First-principles data

Compound; Symmetry; Case; Functional; Remark; Result; experimental value
K5AgO2S; P4/mmm; -; r2SCAN; -; min. optical phonon freq. at Γ (imag. as negative) 52.25 cm-1; -
rhombohedral RbSbTe2; R3m, rhombohedral; -; PBEsol+D3; -; calculated Eg^dir 1.164 eV; -
tetragonal KAuH3; I4/mmm, tetragonal; -; HSE06; -; formation energy -0.19 eV/atom; -
triclinic Sr2Al2Si2PN5; P1, triclinic; -; PET-OMAD-S (machine-learned potential); -; volume 13.7 Å³/atom; -
Hf2CuSn; P4/mmm; -; HSE12s; -; calculated bandgap energy 0.00 eV; -
tetragonal Sc2O3; P-42_1c, tetragonal; -; r2SCAN; -; "average ε∞ 3.733; orientationally averaged refractive index in the long-wavelength limit 1.932; ne − no -0.001"; "Sc2O3 (Ia-3): electronic permittivity = 4 (from n squared); Sc2O3 (phase not stated): refractive index = 1.994 (at 589 nm, only one index listed)"
orthorhombic Cs2AgAs; Cmcm, orthorhombic; +4.5% biaxial strain in the (001) plane, other dimensions held; r2SCAN+D4; doubtful; εs 12.9; -
tetragonal Y2O2Te; I4/mmm, tetragonal; -; PET-OMAD-S (machine-learned potential); -; volume 18.3 Å³/atom; -
tetragonal Ti2W; I4/mmm, tetragonal; -; r2SCAN; -; K0 146 GPa; -
triclinic Cs2Sb2SeTe3; P1, triclinic; -; MACE-MPA-0 (machine-learned potential); without LO-TO splitting; maximum zone-center phonon frequency (no LO-TO splitting) 205 cm-1; -
tetragonal RbKNaTaSe4; I-4, tetragonal; -; r2SCAN; -; "hole conductivity effective mass (directional harmonic mean) 1.488 m_0; highest Gamma-point phonon wavenumber of the calculated cell 273.9 cm-1"; -
monoclinic TaNbW2C2; Pm, monoclinic; -; PBEsol+DMFT; -; "largest screened d-shell local moment in the paramagnetic phase 0.000 μB; largest instantaneous d-shell magnetic moment 1.681 μB; quasiparticle mass enhancement 1.018"; -
trigonal Ga6N5As; P31m, trigonal; -; LDA; -; hole conductivity effective mass (directional harmonic mean) 0.351 m_0; -
rhombohedral Zn2GaAl3O8; R-3m, rhombohedral; -; LDA; -; calculated Eg^dir 3.584 eV; -
Cu2GaAlS3Se; P1; -; PBEsol0+SOC; -; calculated Eg^dir 3.107 eV; -
hexagonal ordered MgTe0.75Se0.25; P6_3mc, hexagonal; -; HSE06; doubtful: it includes the strain energy of another functional's geometry; mixing enthalpy with respect to P63mc MgTe and P63mc MgSe 9.066 meV atom⁻¹; -
tetragonal BeZnS2; P-4m2, tetragonal; -; optB88-vdW; -; "hole conductivity effective mass (directional harmonic mean) 0.455 m_0; Hill-averaged shear modulus GH 45.51 GPa; Young's modulus (Voigt–Reuss–Hill average) 115.3 GPa; elastic stiffness coefficient c11 150.8 GPa; elastic stiffness coefficient c12 31.34 GPa"; -
Mo2RhCu; P4/mmm; -; PBEsol+DMFT; -; "largest screened d-shell local moment in the paramagnetic phase 0.117 μB; largest instantaneous d-shell magnetic moment 1.779 μB; quasiparticle mass enhancement 1.160"; -
orthorhombic tridymite (SiO2); C222_1, orthorhombic; -3% uniaxial strain along [001]; HSE06; -; volume 15.0 Å³/atom; unstrained SiO2 (C2221): volume = 15.08 Å³/atom (diffraction)
cubic YAu5; F-43m, cubic; -; MACE-MPA-0 (machine-learned potential); -; "Hill-averaged shear modulus GH 26.43 GPa; Young's modulus (Voigt–Reuss–Hill average) 73.41 GPa; elastic stiffness coefficient c11 132.9 GPa; elastic stiffness coefficient c12 98.69 GPa; elastic stiffness coefficient c44 35.41 GPa; polycrystalline Poisson's ratio ν (Hill average) 0.389"; -
TaRhP; P-62m; -; MACE-MPA-0 (machine-learned potential); without LO-TO splitting; maximum zone-center phonon frequency (no LO-TO splitting) 387 cm-1; -
rhombohedral RbScTe2; R-3m, rhombohedral; +1% uniaxial strain along [1-100]; PBEsol; -; volume 33.0 Å³/atom; -
tetragonal Y2SiS; P4/mmm, tetragonal; -; PET-OMAD-S (machine-learned potential); -; volume 22.3 Å³/atom; -
rhombohedral Zn7Se2Te5; R3m, rhombohedral; -; r2SCAN+D3(BJ)+SOC; doubtful: it includes the strain energy of another functional's geometry; formation energy -0.58 eV/atom; -